DFT-PBEsol predicts that Al3 In2 N5 in #5 has an average volume per atom of 12 Å3/atom. DFT-PBEsol predicts that Ir1 Rh3 V6 in #38 has an average volume per atom of 13 Å3/atom. DFT-PBEsol predicts that Mn2 Ni1 Pt6 in #69 (remark: not the ground state) has an average volume per atom of 14 Å3/atom. DFT-PBEsol predicts that Au4 In5 Pd2 Sn3 in #1 has an average volume per atom of 22 Å3/atom. DFT (r2SCAN) predicts that Ge1 Si1 in #91 has an average volume per atom of 21 Å3/atom. DFT-PBEsol gives ruthenium monoboride (RuB) in #71 an average volume per atom of 10 Å3/atom. hybrid DFT (HSE06) predicts that yttrium trifluoride (YF3) in #165 has an average volume per atom of 12 Å3/atom. In experiments on YF3 (Pnma), the volume is 11.96 Å³/atom (diffraction). DFT (r2SCAN) gives fluorite-type PtSn2 an average volume per atom of 23 Å3/atom. Experiment gives it a volume of 22.19 Å³/atom (diffraction). hybrid DFT (HSE06) predicts that Ag1 B1 Se2 in #122 has an average volume per atom of 19 Å3/atom. PET-OMat-S (machine-learned potential) predicts that Mg1 Ni2 Sc3 in #123 has an average volume per atom of 19 Å3/atom. DFT-PBEsol gives silver(I) nitrate (AgNO3) in #18 an average volume per atom of 13 Å3/atom. In the lab, AgNO3 (Pbca) shows a volume of 12.97 Å³/atom (diffraction). optPBE-vdW predicts that lutetium monosilicide (LuSi) in #11 has an average volume per atom of 20 Å3/atom.